Computed values

At the HSE06 level, W2VTa (Imm2, no. 44) (remark: doubtful: it includes the strain energy of another functional's geometry) shows a formation enthalpy of -0.1 eV atom⁻¹. According to HSE06, β-AlNi has an average volume per atom of 12 Å³/atom. Experiment gives AlNi (Pm-3m) a volume of 11.96 Å³/atom (diffraction). At the PBEsol level, HfGeO4 (Cmmm, no. 65) shows a me* of 0.34 m0. At the r2SCAN level, Ga2Ni2LaMg (C2/m, no. 12) shows a lattice constant a of 7.269 angstrom, a b of 4.197 angstrom, a unit-cell edge length c of 7.087 angstrom, a density ρ of 6.452 g/cc, an average nearest-neighbor distance of 2.603 angstrom and a mean La–neighbor distance (14 nearest neighbors) of 3.384 angstrom. According to PET-OMat-S (machine-learned potential), GaAlAuPt3Mg4 (P1, no. 1) has an average volume per atom of 18 Å³/atom. At the TASK level, Co2GeS4 (I-42m, no. 121) shows a me* of 1.02 m0. At the HSE06 level, beta-SrCN2 (R-3m) shows a lattice constant a of 3.986 angstrom, a unit-cell edge length c of 15.09 angstrom, a density ρ of 3.063 g/cc, an average nearest-neighbor distance of 1.580 angstrom, a distance from carbon to the closest atom in its first coordination shell of 1.228 angstrom and a d_max from C to its first coordination shell of 1.228 angstrom. As measured, it has a = 3.973, c = 15.028 Å (293 K, diffraction). At the rev-vdW-DF2 level, Rh3Cu (P4/mmm) shows an average volume per atom of 13 Å³/atom.